Simulation summary

K3AgBr2 [I4/mmm, tetragonal]; DFT-r2SCAN; lowest optical phonon at the zone centre (negative if imaginary): 26.65 cm⁻¹
Mo2TiSe6 [C2/m, monoclinic]; rev-vdW-DF2; formation energy: -0.72 eV per atom
LaScNi2Sn2 [P-3m1, trigonal], at 2 GPa; DFT-HSE06; volume: 20.4 Å³ per atom
H2CdO2 [Cm], +1% biaxial strain in the (001) plane; DFT-r2SCAN (remark: without LO-TO splitting); highest zone-center phonon frequency: 3774 cm⁻¹ [experiment: unstrained H2CdO2 (P-3m1): highest zone-centre phonon 3607 cm⁻¹ (powder, infrared absorption)]
K2Na2ZrS3Se [Cm, monoclinic]; DFT (LDA) (remark: doubtful: the cells may differ in a second way, such as a distortion that only some of them made, so their differences needn't come from the stated change); volume: 32.5 Å³ per atom
ordered HgS0.5Te0.5 [R3m, rhombohedral]; Stillinger-Weber (force field); lowest optical phonon at the zone centre (negative if imaginary): 28.98 cm⁻¹
B1 ZnO, -1.5% [111] uniaxial strain; DFT-PBEsol; theoretical smallest direct gap: 2.157 eV [experiment: unstrained ZnO (P63mc): band gap 3.37 eV (powder, 10 K, photoluminescence)]
ZrTi2NbGe2 [P4mm, tetragonal]; optPBE-vdW; volume: 17.5 Å³ per atom